{"compound": "Li2Si", "space_group": "R-3m", "system": "under uniaxial strain of -2% in the [0001] direction", "method": "MACE-MPA-0 (machine-learned potential)", "mean atomic volume [A^3/atom]": 16.8}
{"compound": "Rh2Al5", "space_group": "P63/mmc", "system": "+0.5% equibiaxial strain in (10-10)", "method": "PBEsol", "mean atomic volume [A^3/atom]": 15.1}
{"compound": "In2GaP2As", "space_group": "P3m1", "method": "MACE-MPA-0 (machine-learned potential)", "mean atomic volume [A^3/atom]": 25.7}
{"compound": "SnSi2Ge3", "space_group": "P3m1", "system": "+1% uniaxial strain along [0001]", "method": "SevenNet-l3i5 (machine-learned potential)", "mean atomic volume [A^3/atom]": 24.3}
{"compound": "Li2MnCoP2", "space_group": "P-4m2", "system": "-1% equibiaxial strain in (001)", "method": "PBE+rVV10L", "mean atomic volume [A^3/atom]": 13.1}
{"compound": "NaAuCl2", "space_group": "P4/mmm", "method": "LDA", "mean atomic volume [A^3/atom]": 20.0}
{"compound": "Li4GeCO6", "space_group": "C2", "method": "SevenNet-l3i5 (machine-learned potential)", "mean atomic volume [A^3/atom]": 10.3}
{"compound": "CdMg2SeTe2", "space_group": "P3m1", "method": "r²SCAN", "mean atomic volume [A^3/atom]": 31.6}
{"compound": "LaGa2", "space_group": "P6/mmm", "measured": "volume 23.71 Å³/atom (diffraction)", "method": "PET-OMat-S (machine-learned potential)", "mean atomic volume [A^3/atom]": 24.1}
{"compound": "orthorhombic platinum monosilicide", "system": "-2.25% equibiaxial strain in (010)", "measured": "unstrained PtSi (Pnma): volume 14.95 Å³/atom (diffraction)", "method": "r²SCAN", "mean atomic volume [A^3/atom]": 14.8}
{"compound": "CdMg2ZnS3Se", "space_group": "Cm", "method": "LDA", "mean atomic volume [A^3/atom]": 22.7}
{"compound": "TaNb2AsO10", "space_group": "Pm", "method": "revTPSS", "mean atomic volume [A^3/atom]": 16.4}
{"compound": "Fe3Pt2Ni3", "space_group": "P4mm", "system": "under uniaxial strain of -4.5% in the [110] direction", "method": "EAM (force field)", "mean atomic volume [A^3/atom]": 11.5}
{"compound": "Ga2PAs", "space_group": "P3m1", "method": "r²SCAN", "mean atomic volume [A^3/atom]": 21.7}
{"compound": "YIn4N5", "space_group": "I4/m", "method": "LDA", "mean atomic volume [A^3/atom]": 12.7}
{"compound": "NbMo", "space_group": "Cmmm", "system": "-1.5% equibiaxial strain in (100)", "method": "r²SCAN", "mean atomic volume [A^3/atom]": 16.4}
{"compound": "K4Cl3Br", "space_group": "R-3m", "system": "+2% biaxial strain in the (0001) plane", "method": "PBE+D3", "mean atomic volume [A^3/atom]": 34.7}
{"compound": "W2IrAg", "space_group": "Pmm2", "method": "PBE", "mean atomic volume [A^3/atom]": 15.7}
{"compound": "Mn2Au", "space_group": "Cmcm", "measured": "Mn2Au (I4/mmm): volume 15.76 Å³/atom (diffraction)", "method": "PBEsol", "mean atomic volume [A^3/atom]": 14.3}
{"compound": "CsRbCl2", "space_group": "P-3m1", "method": "LDA", "mean atomic volume [A^3/atom]": 35.0}
{"compound": "InAl3O6", "space_group": "Cm", "method": "SevenNet-l3i5 (machine-learned potential)", "mean atomic volume [A^3/atom]": 10.8}
{"compound": "VSnS2Se2", "space_group": "P3m1", "method": "LDA", "mean atomic volume [A^3/atom]": 20.5}
{"compound": "SrPbHfTiO6", "space_group": "Pmmm", "system": "-3% equibiaxial strain in (001)", "method": "PET-OMAD-S+D3(BJ) (machine-learned potential)", "mean atomic volume [A^3/atom]": 12.1}
{"compound": "h-ScN", "space_group": "P63/mmc", "measured": "ScN (Fm-3m): volume 11.39 Å³/atom (diffraction)", "method": "LDA", "mean atomic volume [A^3/atom]": 12.8}
{"compound": "Ba3SnNb2O9", "space_group": "P-3m1", "method": "PBEsol", "mean atomic volume [A^3/atom]": 15.3}
{"compound": "TiTaSiGe", "space_group": "Pmmm", "method": "MACE-MPA-0 (machine-learned potential)", "mean atomic volume [A^3/atom]": 16.0}
{"compound": "lead zirconate titanate 50/50 (Pb2ZrTiO6)", "space_group": "I4mm", "method": "PBEsol", "mean atomic volume [A^3/atom]": 13.3}
{"compound": "yttrium oxyorthogermanate (Y2GeO5)", "space_group": "C2/c", "system": "+1.6% equibiaxial strain in (001)", "measured": "unstrained Y2GeO5 (C2/c): volume 14.09 Å³/atom (300 K, diffraction)", "method": "PBE", "mean atomic volume [A^3/atom]": 14.8}
{"compound": "V2WMoS8", "space_group": "P-6m2", "system": "+1.5% equibiaxial strain in (0001)", "method": "LDA", "remark": "doubtful", "mean atomic volume [A^3/atom]": 16.7}
{"compound": "silver subfluoride (Ag2F)", "space_group": "P-3m1", "measured": "volume 14.56 Å³/atom (diffraction)", "method": "PBE+D3+SOC", "mean atomic volume [A^3/atom]": 14.8}
{"compound": "SnGeSi2O8", "space_group": "Immm", "system": "-1% uniaxial strain along [100]", "method": "PBEsol", "mean atomic volume [A^3/atom]": 9.3}
{"compound": "PbSrRu2O6", "space_group": "P4mm", "method": "SevenNet-0 (machine-learned potential)", "mean atomic volume [A^3/atom]": 12.8}